DFT results

monoclinic C$_2$H$_2$N$_6$O$_4$ [P2$_1$/c] (6 GPa) was studied in DD-PBE0, where its calculated smallest direct gap equals 5.996 eV.
Within DFT-r2SCAN, triclinic ordered CuAl$_{0.5}$Ga$_{0.5}$S$_{0.5}$Se$_{1.5}$ [P1] is found to have a calculated smallest direct gap of 1.163 eV.
tetragonal K$_2$PbF$_2$I$_4$ [I4/mmm] was studied in DFT-PBEsol, where its calculated smallest direct gap equals 0.169 eV.
monoclinic LiH$_4$PCO$_3$ [P2$_1$/c] (+2.4% [010] uniaxial strain, lateral dimensions fixed) was studied in r2SCANh, where its calculated smallest direct gap equals 7.471 eV.
trigonal ordered PbSe$_{0.5}$Te$_{0.5}$ [P3m1] was studied in HISS, where its calculated smallest direct gap equals 1.566 eV, its elastic constant C11 equals 42.69 GPa, its elastic constant C12 equals 47.69 GPa, its elastic constant C13 equals 10.39 GPa, its elastic constant C33 equals 56.99 GPa and its elastic constant C44 equals 9.92 GPa. In experiments on PbSe0.5Te0.5 (alloy, Fm-3m), the band gap is 0.3 eV (300 K, optical gap).
orthorhombic ordered In$_{0.8}$Al$_{0.2}$P$_{0.8}$Sb$_{0.2}$ [Imm2] (2 GPa) was studied in MGGAC, where its calculated smallest direct gap equals 1.443 eV.
tetragonal magnesium metagermanate (MgGeO$_3$) [P4mm] was studied in GW (G0W0@PBE), where its calculated smallest direct gap equals 4.738 eV. Experimentally, MgGeO3 (Pbca) has an optical gap of 5.68 eV (polycrystal, 295 K, diffuse reflectance).
Within SCAN0, triclinic Al$_3$AuO$_6$ [P$\bar{1}$] (4 GPa) is found to have a calculated smallest direct gap of 4.755 eV.
Within DFT-HSE06, tetragonal ordered Cs$_{0.25}$K$_{0.25}$Na$_{0.5}$MgP [I4mm] is found to have a calculated smallest direct gap of 1.964 eV.
massicot (lead(II) oxide) (+3.6% equibiaxial strain in (100), other strain components zero) was studied in revTPSS, where its calculated smallest direct gap equals 2.387 eV. Experimentally, unstrained PbO (P4/nmm) has a smallest direct gap of 2.84 eV (300 K, optical absorption).
CdI2-type silicon disulfide [P$\bar{3}$m1] was studied in DFT-PBEsol, where its calculated smallest direct gap equals 1.911 eV.
triclinic C$_{14}$H$_4$Br$_6$N$_4$ [P$\bar{1}$] was studied in DD-RSH-CAM, where its calculated smallest direct gap equals 4.378 eV.
Within DFT-r2SCAN, MgCdMo2O8 [P2] is found to have a calculated smallest direct gap of 2.766 eV.
Within RS-DDH, monoclinic ordered Sr$_{0.5}$Ca$_{0.5}$O$_2$ [C2] is found to have a calculated smallest direct gap of 6.704 eV.
Within HSE06+D3, tetragonal magnesium indium selenide (MgIn$_2$Se$_4$) [P$\bar{4}$2m] is found to have a calculated smallest direct gap of 2.097 eV and an energy relative to the R-3m structure of 1.10 meV/atom.
C3H6S [P21/c] was studied in DD-r2SCANH, where its calculated smallest direct gap equals 4.592 eV.
orthorhombic ordered Sn$_{0.75}$Ge$_{0.25}$O$_2$ [Pmmm] (biaxial ε$_∥$ = -0.5%, (010) plane) was studied in HSE06@PBE, where its calculated smallest direct gap equals 2.710 eV.
rhombohedral MgLa$_2$SiO$_6$ [R$\bar{3}$] was studied in DFT-HSE06, where its calculated smallest direct gap equals 5.782 eV and its hole mass (harmonic mean over directions) equals 1.720 m_e.
Within DFT-PBEsol, tetragonal K$_2$NaGeOF$_5$ [I4mm] is found to have a calculated smallest direct gap of 3.337 eV.
Within DFT-HSE06, trigonal Ce$_2$ZrO$_6$ [P$\bar{3}$m1] is found to have a calculated smallest direct gap of 3.504 eV.
Within sX-LDA, C2ZnN2 [I-42d] (at 4 GPa) is found to have a calculated smallest direct gap of 6.859 eV.
Within HSE12, BiAsTe3 [P21/m] is found to have a calculated smallest direct gap of 1.319 eV.
Within DFT-r2SCAN, monoclinic ordered In$_{0.6}$Ga$_{0.4}$As [C2] (biaxial ε$_∥$ = -1.2%, (100) plane) is found to have a calculated smallest direct gap of 0.387 eV.
monoclinic H$_2$CdF$_4$ [C2/m] was studied in HSE06+D3(BJ), where its calculated smallest direct gap equals 6.622 eV.